{"compound": "NiSi (nickel silicide)", "space_group": "No. 59", "system": "(100) slab, 4.4 Å thin film", "method": "r2SCAN", "surface energy σ [J/m²]": 1.61}
{"compound": "Co2Ni3Al5 intermetallic", "space_group": "No. 65", "system": "neutral antisite Ni on the Al sublattice (NiAl) (next to 6 Co and 2 Ni), 40-atom supercell", "method": "r2SCAN+rVV10", "density of states N(E) averaged over approximately E_F ± 0.4 eV [states/eV per atom]": 0.527}
{"compound": "VTaC2 (vanadium tantalum carbide)", "system": "(11-20) surface slab, film thickness ~9 Å, {110}-oriented with respect to the parent cubic axes, Hf in place of the outermost V", "method": "PBEsol", "density of states N(E) averaged over approximately E_F ± 0.2 eV [states/eV per atom]": 0.481}
{"compound": "Bi1 Sb1 Te3", "space_group": "No. 160", "system": "2D sheet, 2-layer", "method": "HSE06@PBE", "calculated energy gap [eV]": 0.69}
{"compound": "FeI2", "space_group": "P-3m1", "method": "r2SCAN+rVV10", "density of states N(E) averaged over approximately E_F ± 0.4 eV [states/eV per atom]": 0.759, "largest local spin magnetic moment μ_spin [Bohr magnetons]": 3.506, "observed": "ordered moment 3.7 μB (for Fe)"}
{"compound": "SrAg2As2", "space_group": "P4/nmm", "system": "(100) surface, 8.8 Å film", "method": "revPBE+D3(BJ)", "density of states N(E) averaged over approximately E_F ± 0.2 eV [states/eV per atom]": 0.396}
{"compound": "ScCu2InO4 (scandium copper indium oxide)", "space_group": "No. 12", "system": "(010) slab, 4.9 Å thin film", "method": "HSEsol", "E_vac − E_CBM [eV]": 3.31}
{"compound": "Na2LiGaAs2 (sodium lithium gallium arsenide)", "space_group": "No. 64", "system": "neutral antisite Li on the Na sublattice (LiNa) (site 2 of 2), 24-site supercell, all Δμ = 0 relative to the elemental phases", "method": "PET-OMat-S (machine-learned potential)", "formation energy E_f [eV]": 0.05}